Simulation summary

- SrZrO3 in Cmcm: DFT (PBEsol) energy difference ΔE with respect to the Pnma phase 7.77 meV/atom
- LaScO3 in P6_3/mmc, #194, +2% uniaxial strain along [0001]: DFT (PBEsol) calculated bandgap 3.22 eV; vs measured: unstrained LaScO3 (Pnma): band gap = 6.0 eV (onset of optical conductivity)
- Sc2GaN3 in P-3m1, #164, on the lattice of Sc2AlN3: GW (G₀W₀@PBE) calculated bandgap 1.79 eV
- zinc-blende Si0.5Ge0.5, +1.5% biaxial strain in the (001) plane: GFN1-xTB (tight binding) cell volume per atom 23.5 Å³ per atom
- WS2 in P6_3/mmc, #194, +4.5% uniaxial strain along [1-100]: LDA+SOC cell volume per atom 17.6 Å³ per atom; vs measured: unstrained WS2 (P63/mmc): volume = 17.68 Å³/atom (diffraction)
- ordered Sn0.5Si0.5Ge4C in Cm, #8, +0.8% biaxial strain in the (010) plane: GFN1-xTB (tight binding) calculated bandgap 0.00 eV
- MnFePtNi9 in P4mm, #99: r2SCAN meta-GGA cell volume per atom 11.3 Å³ per atom
- half-Heusler MgCuBi: DFT (PBE) density of states N(E) averaged over approximately EF ± 0.2 eV 0.196 states/eV per atom, average Fermi velocity 8.281 10⁵ m/s
- SnGeSiN4 in Pm, -1% biaxial strain in the (100) plane: DFT (PBE) lattice parameter a 8.074 Å, b 3.120 Å, unit-cell parameter c 8.081 Å, ρ 5.046 g/cm3, mean distance to the closest neighbouring atom 1.837 Å, shortest center-to-vertex distance in the Si coordination polyhedron 1.718 Å
- ordered AgTa0.5Nb0.5O3 in R3, #146, -2% biaxial strain in the (0001) plane: DFT (PBE) out-of-plane strain ε⊥ for the (0001) orientation 1.992 %
- ordered Si0.125Ge0.875 in P-43m, #215, -2% biaxial strain in the (110) plane: DFT (PBEsol) cell volume per atom 21.9 Å³ per atom
- HfZrO4 in Pc, -0.8% biaxial strain in the (001) plane: vdW-DF strain-induced change in total energy 1.951 meV/atom, average in-plane stress (tensile positive) -3.307 GPa
- InGaTe3, 2D form: DFT (PBE) average in-plane Young's modulus of the sheet 47.47 N/m
- CoIrGe2Si2 in R-3m: SevenNet-l3i5 (machine-learned potential) (remark: without LO-TO splitting) ω_max(Γ) 317 cm⁻¹
- CoNiC4 in R-3m, #166: PET-OMat-S (machine-learned potential) (remark: without LO-TO splitting) ω_max(Γ) 586 cm⁻¹
- Sc2GaY2N5 in I4/mmm, #139, +1% uniaxial strain along [100]: LAK strain-induced change in total energy 1.174 meV/atom, uniaxial stress σ (positive in tension) 2.936 GPa
- Al2NP in P-6m2, #187: DFT-LDA calculated direct band gap 0.902 eV
- TiMoCo4 in F-43m: MACE-MPA-0 (machine-learned potential) (remark: without LO-TO splitting) ω_max(Γ) 312 cm⁻¹
- CdSiBi2 in P-4m2, #115: DFT (PBE) (remark: doubtful) average Fermi velocity 5.345 10⁵ m/s
- CoSn2 in I4/mcm, #140, +3% biaxial strain in the (001) plane: PET-OMat-S (machine-learned potential) (remark: without LO-TO splitting) ω_max(Γ) 205 cm⁻¹
- MoSTe in P6_3mc, #186: HSE06@PBE calculated bandgap 0.75 eV
- ordered Sn0.5Ge0.5S1.5Se0.5 in Ima2, #46, on the lattice of SnPtS3Se: r2SCAN meta-GGA mean distance to the closest neighbouring atom 2.481 Å, ⟨d⟩ from the Ge site to its 6 NNs 2.477 Å
- rock-salt HfC in Fm-3m, -3% uniaxial strain along [001]: DFT (PBEsol) (remark: without LO-TO splitting) ω_max(Γ) 548 cm⁻¹
- ordered Hf0.25Zr0.75O2 in R-3m, #166: DFT (PBE) lattice parameter a 3.611 Å, unit-cell parameter c 35.38 Å, ρ 7.234 g/cm3, mean distance to the closest neighbouring atom 2.205 Å